Computed values

PBE gives rhombohedral zirconium tantalum carbide (Zr3TaC4) [R-3m, #166] a density of electronic states g(E) within roughly 0.2 eV on either side of the Fermi level of 0.246 states/eV per atom. r²SCAN predicts that Li2SbNbO6 [P4/m] has a V/N of 11.2 A^3/atom. PET-OMat-S (machine-learned potential) gives Cd2SnGeO6 [R3] (remark: without LO-TO splitting) a maximum zone-center phonon frequency (no LO-TO splitting) of 667 cm⁻¹. PBE predicts that cubic ordered Ba0.5Sr0.5TiO3 [Fm-3m, #225] has an E_f of -3.12 eV per atom. SevenNet-l3i5 (machine-learned potential) gives rhombohedral ordered InP0.25As0.5Sb0.25 [R3m, #160] (remark: without LO-TO splitting) a maximum zone-center phonon frequency (no LO-TO splitting) of 301 cm⁻¹. PBEsol gives RbAsF6 [R-3] an electron band mass of 0.92 mₑ. PBE gives trigonal tin cadmium zinc oxide (SnCd2Zn3O6) [P3m1, #156] a crystal density of 5.895 g/cm^3, an average nearest-neighbor distance ⟨dNN⟩ of 2.066 Å, an a of 3.430 Å, a c lattice constant of 17.57 Å and a mean distance d_avg of the 4 nearest atoms from the Sn site of 2.328 Å. MACE-MPA-0 (machine-learned potential) gives orthorhombic barium hafnium titanium oxide (Ba3HfTi2O9) [Pmm2, #25] (remark: without LO-TO splitting) a maximum zone-center phonon frequency (no LO-TO splitting) of 731 cm⁻¹. LDA gives KSbS2 [R-3m] an electron band mass of 0.23 mₑ. PBE gives HfZrCN [R3m] (+1% biaxial strain in the (0001) plane) a lattice strain perpendicular to the (0001) planes of -0.604 %. rVV10 predicts that trigonal CdGe2I6 [P-3m1, #164] has a V/N of 36.6 A^3/atom. revPBE predicts that hexagonal copper indium tin oxide (CuIn2SnO6) [P-6m2, #187] has a density of electronic states g(E) within roughly 0.2 eV on either side of the Fermi level of 0.225 states/eV per atom and a largest atomic spin magnetic moment of 0.520 μB. LAK predicts that trigonal HfSiC2 [P3m1, #156] has an E_f of -0.18 eV per atom. PBE gives alpha-VSr2O4 [I4/mmm, #139] a density of electronic states g(E) within roughly 0.2 eV on either side of the Fermi level of 0.316 states/eV per atom, a spin polarisation near the Fermi level of 82.54 % and a largest atomic spin magnetic moment of 0.748 μB. PET-OMat-S (machine-learned potential) gives Ge2Bi2Te5 [Cm] an E_f of -0.11 eV per atom. As measured, Ge2Bi2Te5 (P-3m1) has a formation enthalpy of -210 kJ/mol (powder, 298 K, EMF of concentration cells). mBJ predicts that monoclinic In2Si2O7 (indium disilicate) [C2/m, #12] (remark: doubtful) has a direction-averaged hole mass mh (harmonic mean) of 2.721 mₑ.